Calculations on rubidium hexafluoromanganate(IV) (space group Fm$\bar{3}$m) (biaxially strained by -0.8% in the (111) plane) with optB88-vdW+U yield a highest spin moment of any atom of 2.903 Bohr magnetons.

With DFT-PBEsol, we obtain for CuCo2O2S2 (space group Imma) (+0.5% uniaxial strain along [001]) an average volume per atom of 11.5 Å³/atom.

Calculations on Zr$_2$NiZnGe$_2$ (space group Immm) (biaxially strained by -0.8% in the (010) plane) with DFT-PBE yield a density of states within about 0.2 eV of the Fermi energy of 0.419 states/eV per atom, a ΔE vs. the undeformed cell of 1.764 meV/atom and a mean in-plane stress σ$_∥$ (positive = tensile) of -1.977 GPa.

In the lab, InN (F-43m) shows a highest zone-centre phonon of 457 cm⁻¹ (film, Raman scattering). Calculations on w-indium(III) nitride (biaxially strained by -2.25% in the (0001) plane) with PET-OMat-S+D3(BJ) (machine-learned potential) (remark: without LO-TO splitting) yield a highest optical phonon frequency at Γ of 575 cm-1.

With HSEsol, we obtain for a 2D form of HfTi$_2$Se$_6$ (uniaxial strain of +1.2% in the sheet plane, transverse to the shortest primitive vector) (remark: doubtful: the step to a band edge, which was taken from another method's bands, may not hold here) a calculated lowest direct band-gap energy E$_{dir}$ of 0.743 eV.

With PET-MAD-S 1.6+D3(BJ) (machine-learned potential), we obtain for TiSnSe4 (space group P3m1) (+2% biaxial strain in the (0001) plane, other dimensions held) a ΔE vs. the undeformed cell of 8.566 meV/atom and a mean in-plane stress σ$_∥$ (positive = tensile) of 2.690 GPa.

Calculations on Ti$_2$N$_2$O (space group Cmc2$_1$) with DFT (LDA) (remark: doubtful) yield a hole eff. mass (directional harmonic avg.) of 1.762 m_0.

With DFT-PBEsol, we obtain for Ga$_3$AlP$_4$ (space group Amm2) (biaxially strained by +0.75% in the (001) plane) a cell length a of 3.880 Å, a lattice constant b of 7.759 Å, a cell length c of 10.81 Å, a calculated density of 3.674 g/cm3, a mean nearest-neighbor separation of 2.363 Å and a shortest Al–neighbor distance in the first coordination shell of 2.364 Å.

Calculations on Ca$_4$P$_2$O (space group I4/mmm) (biaxially strained by +0.75% in the (110) plane) with DFT (LDA) yield a lowest optical-branch frequency at the BZ center (negative for an imaginary mode) of 100.9 cm-1.

With DFT-PBEsol, we obtain for wurtzite aluminium phosphide (space group P6$_3$mc) (-2% [1$\bar{1}$00] uniaxial strain) (remark: without LO-TO splitting) a highest optical phonon frequency at Γ of 438 cm-1.

Calculations on TaVN$_2$ (space group P$\bar{6}$) with DFT-PBE yield a density of states within about 0.4 eV of the Fermi energy of 0.231 states/eV per atom.

When MgSiN2 (Pna21) is measured, the band gap is 5.6 eV (X-ray emission and absorption). With GW (G₀W₀@PBE), we obtain for magnesium silicon nitride (space group R3m) a calculated energy gap of 3.01 eV.

With DFT (LDA), we obtain for Zn$_3$CTe (space group Pmmm) (16 GPa) a maximum first-shell Te–neighbour separation r$_{max}$ of 2.577 Å and a volumetric change of -12.25 %.

With MACE-MPA-0 (machine-learned potential), we obtain for FeZnO$_2$ (space group P$\bar{6}$m2) (remark: not the ground state) a bulk modulus K of 123 GPa.

Calculations on Pb$_4$SSe$_3$ (space group P4/mmm) (-3% [001] uniaxial strain) with DFT-HSE06 yield a calculated lowest direct band-gap energy E$_{dir}$ of 0.402 eV.

Experimentally, unstrained Fe0.5Co0.5 (B2, Pm-3m) has an ordered moment of 3 μB (for Fe, ordered alloy, approximate value, polarised neutron diffraction). Calculations on B2 CoFe (space group Pm-3m) (-1% uniaxial strain along [110]) with DFT-PBEsol yield a density of states within about 0.2 eV of the Fermi energy of 0.735 states/eV per atom, an average v$_F$ of 3.397 10⁵ m/s, a spin polarization near the Fermi level of -61.46 %, a highest spin moment of any atom of 2.703 Bohr magnetons, a ΔE vs. the undeformed cell of 1.130 meV/atom and a tension-positive uniaxial stress of -2.584 GPa.

In experiments on AgGaTe2 (I-42d), the band gap is 1.32 eV. Calculations on chalcopyrite silver gallium telluride with HSE06@PBE yield a calculated energy gap of 0.92 eV.

Experimentally, CdTe (zincblende, F-43m) has a band gap of 1.56 eV (300 K). With DFT-HSE06, we obtain for cinnabar-type cadmium telluride a calculated energy gap of 0.79 eV.

With MACE-MPA-0 (machine-learned potential), we obtain for Ru$_7$Si$_4$ (space group P$\bar{6}$m2) a formation energy from the elements of -0.25 eV per atom.

Calculations on Pb$_2$SiSe$_4$ (space group P2$_1$/c) (biaxially strained by -1.5% in the (001) plane) with DFT-PBEsol yield a hole eff. mass (directional harmonic avg.) of 0.418 m_0, a ΔE vs. the undeformed cell of 1.083 meV/atom and a mean in-plane stress σ$_∥$ (positive = tensile) of -0.394 GPa.

With DFT-PBEsol, we obtain for La$_2$FeAlO$_6$ (space group Fm$\bar{3}$m) (6 GPa) (remark: doubtful: the cells may be in different spin or electronic states, so their differences needn't come from the stated change) a calculated energy gap of 0.00 eV.

Calculations on Pd$_4$GeSi (space group P$\bar{6}$m2) (2.5 GPa) with DFT-PBEsol yield an average volume per atom of 14.0 Å³/atom.

With DFT (LDA), we obtain for CuZnO2 (space group P-4m2) an average volume per atom of 11.0 Å³/atom.

Experiment gives unstrained BP (F-43m) a band gap of 2.0 eV (300 K). Calculations on wurtzite boron phosphide (biaxially strained by +1% in the (0001) plane) with PBEsol+D3(BJ) yield a calculated energy gap of 1.03 eV.

Calculations on KLaHf$_2$O$_6$ (space group Amm2) (starting from the Amm2 structure) with DFT-PBE (remark: without LO-TO splitting) yield a highest optical phonon frequency at Γ of 753 cm-1.

Calculations on Sr$_2$HfZrO$_6$ (space group P4/mmm) with DFT (LDA) yield a calculated energy gap of 3.31 eV.

Calculations on a 2D form of SbVTe$_4$ (uniaxial strain of +1.5% in the sheet plane, transverse to the shortest primitive vector) with DFT-PBE yield an in-plane strain perpendicular to the loading direction of -0.536 %.

Calculations on ZrSiC$_2$ (space group P3m1) with PET-MAD-S 1.6 (machine-learned potential) yield an average volume per atom of 13.4 Å³/atom.

Calculations on TaVC (space group P3m1) with optB88-vdW yield a density of states within about 0.2 eV of the Fermi energy of 0.383 states/eV per atom and an average v$_F$ of 2.599 10⁵ m/s.

With DFT-PBEsol, we obtain for Cs$_2$InScH$_6$ (space group Fm$\bar{3}$m) a hole eff. mass (directional harmonic avg.) of 0.641 m_0.

With AM05, we obtain for LaLuAl$_2$O$_6$ (space group Fm$\bar{3}$m) (remark: doubtful: it includes the strain energy of another functional's geometry) a formation energy from the elements of -3.25 eV per atom.

Calculations on Ni$_5$Ge$_2$Si$_3$ (space group P4/mmm) with SevenNet-0 (machine-learned potential) (remark: doubtful: it relaxed to a cell whose proportions differ from the given one's by over 8%) yield a modulus of rigidity (Hill average) of 8.93 GPa, an isotropic Young's modulus in the Voigt–Reuss–Hill (VRH) scheme of 26.29 GPa, an elastic modulus C$_{11}$ of 186.1 GPa, an elastic modulus C$_{12}$ of 173.5 GPa, an elastic modulus C$_{13}$ of 140.7 GPa and an elastic modulus C$_{33}$ of 144.8 GPa.